Computed values

[DFT (LDA)] Ba3P2O8 (space group R-3m): cell volume per atom = 13.8 A^3/atom; vs experiment: volume = 14.64 Å³/atom (diffraction)
[DFT-PBEsol] lead tin niobium oxide Pb₂SnNb₃O₉ (space group P3̄m1): cell volume per atom = 13.1 A^3/atom
[PET-OMat-S (machine-learned potential)] Pt3PdGe2Si2 (space group Pm): cell volume per atom = 16.0 A^3/atom
[DFT-PBEsol] Ga5AlP6 (space group C222): cell volume per atom = 20.2 A^3/atom